First-principles data

We ran PET-OMat-S (machine-learned potential) on rock-salt NTb (-0.8% [111] uniaxial strain) and found that its mean atomic volume is 15 Å^3/atom. When unstrained NTb (Fm-3m) is measured, the volume is 15.01 Å³/atom (diffraction). We ran rev-vdW-DF2 on hexagonal S₂W (space group P6₃mc, No. 186) and found that its density is 7.759 g/cm³, its mean NN distance is 2.430 Å, its lattice parameter a is 3.187 Å, its lattice parameter c is 12.07 Å and its mean distance between the tungsten site and the 6 closest atoms is 2.430 Å. Experiment gives S2W (hexagonal, P63/mmc) a density of 7.6 g/cm³ (298 K). When hexagonal FeSTeTi₆ (space group P6̄, No. 174) is calculated with PET-OMat-S (machine-learned potential), the enthalpy of formation is -0.6 eV per atom. When monoclinic Co₄MnP₄W₃ (space group Pm, No. 6) is calculated with MACE-MPA-0 (machine-learned potential) (remark: without LO-TO splitting), the highest optical phonon frequency at Γ is 410 cm^-1. We ran r2SCAN on monoclinic ordered Hf₀.₂₅Zr₀.₇₅N (space group C2/m, No. 12) (-1.2% [100] uniaxial strain) and found that its mean density of states in a window of roughly ±0.4 eV centred on E_F is 0.297 states/eV per atom. When orthorhombic ordered Si₀.₇₅Ge₀.₂₅O₂ (space group Pmmm, No. 47) (+0.5% [100] uniaxial strain) is calculated with r2SCAN, the electron effective mass is 0.44 m0. We ran PBE on tetragonal Bi₂SnTe₄ (space group I4̄m2, No. 119) (at a pressure of 1 GPa) and found that its relative change in volume ΔV/V_0 is -2.591 %. We ran PBE on cubic BaSnO3 (space group Pm-3m) (-1.5% uniaxial strain along [001]) and found that its computed minimum direct band gap is 0.926 eV. Experiment gives unstrained BaSnO3 (cubic perovskite, Pm-3m) a smallest direct gap of 3.57 eV (single crystal, 300 K, STEM-EELS). When WSSe (space group P3m1) (+1.5% uniaxial strain along [11-20]) is calculated with PET-MAD-S 1.6+D3(BJ) (machine-learned potential), the mean atomic volume is 19 Å^3/atom. We ran r2SCAN on BaSrZr2O6 (space group Cmcm) and found that its mean atomic volume is 14 Å^3/atom. When orthorhombic ordered Ge₀.₅Si₀.₅O₂ (space group Cmmm, No. 65) (+2% [100] uniaxial strain) is calculated with rigid-ion Morse (force field), the strain energy is 3.584 meV/atom and the uniaxial stress σ (positive in tension) is 6.320 GPa. When tetragonal Ga₂Ir (space group P4/mmm, No. 123) is calculated with LDA (remark: doubtful), the Fermi-surface average of v_F is 7.033 10⁵ m/s. We ran PBEsol on orthorhombic CaF₂ (space group Pnma, No. 62) (-3% [010] uniaxial strain) and found that its electron effective mass is 0.58 m0. When hexagonal CdGeLi₂ (space group P6̄m2, No. 187) is calculated with SCAN, the mean atomic volume is 18 Å^3/atom. We ran LDA on monoclinic AgCl₄In (space group C2/m, No. 12) and found that its computed minimum direct band gap is 1.630 eV. We ran PBEsol on rhombohedral Ag₅As (space group R32, No. 155) (+0.8% equibiaxial strain in (0001)) and found that its mean atomic volume is 17 Å^3/atom. When KBa4Sb3O (space group I4/mcm) (+2% uniaxial strain along [001]) is calculated with PBE, the strain energy is 1.799 meV/atom and the uniaxial stress σ (positive in tension) is 0.795 GPa. We ran HSE06 on 2H-S₂Sn (-2.4% biaxial (0001) strain at constant perpendicular cell length) and found that its computed VBM–CBM gap is 2.1 eV. Experimentally, S2Sn (P-3m1) has a band gap of 2.28 eV (single crystal, p-type, halogen-free vapor transport, 5% excess sulfur). When tetragonal HfO₂PbS (space group P4/mmm, No. 123) (at a pressure of 12 GPa) is calculated with HSE06, the computed VBM–CBM gap is 1.7 eV. When wurtzite AlN is calculated with PET-MAD-S 1.6 (machine-learned potential), the polycrystalline shear modulus in the Voigt-Reuss-Hill approximation is 126.9 GPa, the polycrystalline Young's modulus (Hill) is 312.2 GPa, the C11 is 379.6 GPa, the C12 is 118.4 GPa, the C13 is 95.70 GPa and the C33 is 359.4 GPa. As measured, it has a shear modulus of 131 GPa (ceramic, average over several tests, plate impact tests), a Young's modulus of 350 GPa (hexagonal, ceramic), a C11 of 410 GPa (wurtzite, 300 K), a C12 of 149 GPa (wurtzite, 298 K), a C13 of 100 GPa and a C33 of 390 GPa (wurtzite, 300 K). We ran PBEsol on orthorhombic Al₂NbRu₃ (space group Cmmm, No. 65) (+2.4% [001] uniaxial strain) and found that its mean atomic volume is 14 Å^3/atom. When monoclinic CrMoO₆ (space group P2₁/m, No. 11) (-2.25% equibiaxial strain in (001)) is calculated with SCAN, the computed minimum direct band gap is 1.788 eV. We ran PET-OMat-S (machine-learned potential) on tetragonal Br₄CuKRb (space group I4̄m2, No. 119) and found that its enthalpy of formation is -1.2 eV per atom. When orthorhombic MoN₂Nb (space group Pmm2, No. 25) is calculated with PBEsol, the lattice parameter a is 2.833 Å, the b is 2.886 Å, the lattice parameter c is 5.001 Å, the density is 8.809 g/cm³, the mean NN distance is 2.185 Å and the shortest bond length from N to its first coordination sphere is 2.180 Å. We ran MACE-MPA-0 (machine-learned potential) on AgMg2InSe4 (space group Cm) and found that its mean atomic volume is 28 Å^3/atom. When cubic Al₃BN₄ (space group P4̄3m, No. 215) is calculated with PBE, the computed minimum direct band gap is 3.390 eV. When hexagonal diamond Si (-2.25% equibiaxial strain in (0001)) is calculated with HSE06@PBE, the computed minimum direct band gap is 2.112 eV. As measured, unstrained Si (phase not stated) has a smallest direct gap of 3.4 eV (4.2 K, at the Γ point). We ran HSE06 on a nanosheet of Cl₄HgNi and found that its ionization potential is 8.2 eV. When hexagonal Cl₂MoN₂Ta (space group P6̄m2, No. 187) is calculated with PBE+D3(BJ), the mean density of states in a window of roughly ±0.2 eV centred on E_F is 0.514 states/eV per atom. We ran PBEsol on cubic Ba₂O₆WZn (space group Fm3̄m, No. 225) (+1.2% [110] uniaxial strain) and found that its total (electronic + ionic) dielectric constant is 33. As measured, unstrained Ba2O6WZn (Fm-3m) has a static permittivity of 29.1 (ceramic, at 6.8 GHz, sintered at 1330 C). We ran PBE+D3(BJ) on rhombohedral SSeTi (space group R3m, No. 160) and found that its Fermi-surface average of v_F is 1.930 10⁵ m/s. We ran PBE on orthorhombic NbO₈V₃ (space group Cmmm, No. 65) ([001]–[100] shear strain: +6.75%) and found that its mean density of states in a window of roughly ±0.4 eV centred on E_F is 0.453 states/eV per atom, its spin polarisation in the vicinity of the Fermi level is 92.34 %, its maximum local spin moment is 1.363 μB, its strain energy is 16.35 meV/atom and its τ_shear is 7.314 GPa.